First-principles data

Formula & Space group & System & expt. & Functional & Remark & Result \\
\hline
orthorhombic Bi$_{2}$Se$_{2}$Te & Immm, No. 71 & (100) face, 10.6-Å-thick slab & bulk Bi2Se2Te (alloy, R-3m): band gap = 0.25 eV (ARPES at 10-80 K) & HSE12s & - & calculated smallest direct gap 0.765 eV \\
triclinic ZrS$_{2}$IBr & P$\bar{1}$, No. 2 & 2D slab, 2L & - & LDA & - & ionization energy 6.0 eV \\
monoclinic Ba$_{6}$O$_{5}$F & C2/m, No. 12 & Se substitutional on O (Se$_\text{O}$) (site 2 of 3), 1 out of 15 & - & HISS & - & density of states within about 0.4 eV of the Fermi level 0.176 states/eV per atom \\
trigonal Cr$_{3}$W$_{5}$N$_{8}$ & P3m1, No. 156 & C substitutional on N (C$_\text{N}$) (site 1 of 8), 12.5% C substitution & - & AM05 & - & density of states within about 0.4 eV of the Fermi level 0.571 states/eV per atom; spin polarisation near the Fermi level 19.95 %; net spin moment of the cell 4.971 μB; largest spin moment on one atom 1.806 μB \\
monoclinic Pt$_{3}$Si & - & Ag substitutional on Pt (Ag$_\text{Pt}$) (site 2 of 3), 1 out of 24 & - & GGA-PBEsol & - & density of states within about 0.4 eV of the Fermi level 0.313 states/eV per atom \\
Cd6S4SeTe & P3m1 & Ga substituting for Cd (site 5 of 6), 1 in 18 & - & r²SCAN & - & lattice constant a 4.275 Å; lattice constant c 20.80 Å; change in volume per atom -0.322 % \\
monoclinic Y$_{6}$Sb$_{5}$Se & C2/m, No. 12 & (010) face, 6.4-Å-thick slab & - & HSE06 & - & density of states within about 0.2 eV of the Fermi level 0.459 states/eV per atom \\
Sc4Hf3ZrN8 & R-3m & - & - & r²SCAN & - & lattice constant a 6.388 Å; lattice constant c 15.66 Å \\
hexagonal IrRu$_{5}$ & P$\bar{6}$2m, No. 189 & (10$\bar{1}$0) face, 16.2-Å-thick slab & - & HSE06 & doubtful: it includes the strain energy of another functional's geometry & surface energy 3.9 J/m2 \\
Pt2Te & P63/mmc & P substituting for Te, 1 in 8 & - & GGA-PBEsol & - & substitution energy -0.2 eV \\
trigonal CrMgRbBr$_{6}$ & P312, No. 149 & (11$\bar{2}$0) face, 6.6-Å-thick slab & - & r²SCAN & - & electron affinity 5.7 eV \\
LaYRuCu & F-43m & (110) surface, 4.9 Å film & - & GGA-PBEsol & - & density of states within about 0.2 eV of the Fermi level 0.709 states/eV per atom \\
RbTlIn2I3Cl & Pm & - & - & PET-MAD-S 1.6 (machine-learned potential) & - & energy of formation -1.1 eV/atom \\
monoclinic ordered PbS$_{0.25}$Se$_{0.75}$ & C2/m, No. 12 & (010) face, 4.3-Å-thick slab & - & r²SCAN & - & surface energy 0.2 J/m2 \\
Zr2CoPt & Pmc21 & - & - & SG4 & - & density of states within about 0.4 eV of the Fermi level 0.789 states/eV per atom \\
monoclinic ordered W$_{0.5}$Mo$_{0.5}$S$_{2}$ & Cm, No. 8 & 2D slab, 2L & - & LDA & doubtful & electron affinity 4.5 eV \\
Rb2Sb2Al2O7 & P-3m1 & F substituting for O (5-fold site), 1 in 14 & - & r²SCAN & - & net spin moment of the cell 1 μB \\
tetragonal U$_{2}$SbN$_{2}$ & I4/mmm, No. 139 & - & volume = 18.70 Å³/atom (diffraction) & PET-OMat-S (machine-learned potential) & - & volume 19 Å³/atom \\
cubic Rh$_{2}$CoS$_{4}$ & Fd$\bar{3}$m, No. 227 & As substitutional on S (As$_\text{S}$), 12.5% As substitution & - & PBEsol+DMFT & - & largest lasting moment of a d shell in the paramagnet 0.363 μB; largest instantaneous moment of a d shell 1.499 μB \\
hexagonal ordered Hf$_{0.5}$Ti$_{0.5}$As$_{0.5}$P$_{0.5}$ & P$\bar{6}$m2, No. 187 & Si substitutional on As (Si$_\text{As}$) (next to 6 Hf), 12.5% Si substitution & - & TASK & - & density of states within about 0.4 eV of the Fermi level 0.342 states/eV per atom \\
hexagonal CuY$_{3}$GeS$_{7}$ & P6$_{3}$, No. 173 & Se substitutional on S (Se$_\text{S}$) (site 2 of 3), 1 out of 28 & - & r²SCAN & - & substitution energy 0.4 eV \\
tetragonal In$_{5}$Pt & I4/mcm, No. 140 & - & - & vdW-DF-C09 & doubtful: it includes the strain energy of another functional's geometry & energy of formation -0.2 eV/atom \\
tetragonal Al$_{3}$IrFe$_{2}$ & P4/mmm, No. 123 & - & - & PBEsol+SOC & - & density of states within about 0.2 eV of the Fermi level 0.681 states/eV per atom; largest spin moment on one atom 0.627 μB; largest orbital moment on one atom, in size 0.034 μB \\
triclinic In$_{3}$AsSb$_{2}$ & P1, No. 1 & neutral missing In atom (V$_\text{In}$) (next to 1 As, 2 In and 3 Sb), 36-atom supercell, elemental reference states & - & GGA-PBEsol & doubtful & defect formation energy 0.4 eV \\
trigonal Pt$_{3}$Sn$_{2}$S$_{3}$Se$_{7}$ & P3m1, No. 156 & neutral S antisite on the Se site (S$_\text{Se}$) (site 3 of 7), 45-atom supercell, elemental reference states & - & r²SCAN & doubtful: it includes the strain energy of another functional's geometry & defect formation energy -0.2 eV \\
tetragonal VCs$_{2}$Cl$_{4}$Br$_{2}$ & I4/mmm, No. 139 & - & - & MACE-MPA-0 (machine-learned potential) & - & shear modulus (Hill average) 4.72 GPa; Young's modulus (Hill average) 11.64 GPa; elastic constant C11 14.96 GPa; elastic constant C12 3.85 GPa; elastic constant C13 3.55 GPa; elastic constant C33 13.67 GPa \\
Sr2CoTcO6(100) & I4/m & 8.2 Å film & - & r²SCAN & not the ground state & mean distance to the nearest neighbour 1.963 Å; distance between the film's outermost nuclei 8.219 Å; shortest distance between two atoms 1.712 Å \\
orthorhombic ordered In$_{0.2}$Ga$_{0.8}$Sb & Imm2, No. 44 & - & - & r²SCAN & doubtful: the gap is so narrow that the bands may be inverted & mean electron mass 0.02 m_e \\
Sc3CoCu2 & Cmmm & (010) surface, 20.2 Å film & - & PBEsol+DMFT & - & largest lasting moment of a d shell in the paramagnet 0.223 μB; largest instantaneous moment of a d shell 1.446 μB; mass enhancement of the quasiparticles 1.135 \\
NaYP2S6 & P-1 & neutral Vac_Y defect, 40-atom cell & - & r²SCAN & - & mean outward shift of the defect site's first shell of neighbours -0.089 Å; largest shift of a host atom 0.785 Å \\
MgYPd5P2 & P4/mmm & - & - & WC & - & energy of formation -0.9 eV/atom \\
hexagonal zinc metatitanate & - & - & band gap = 3.1 eV & SG4 & - & calculated widest gap near the Fermi level 3.123 eV; calculated gap between filled and empty levels 3.123 eV \\